BaTm2NiO5 (Immm): calculated and measured properties

Volume: lab: 13.41 Å³/atom (diffraction); 13.41 Å³/atom (diffraction); 13.41 Å³/atom (diffraction) | calculated: r2SCAN+U 13.2 Å³/atom; DFT (PBE) 13.44 Å³/atom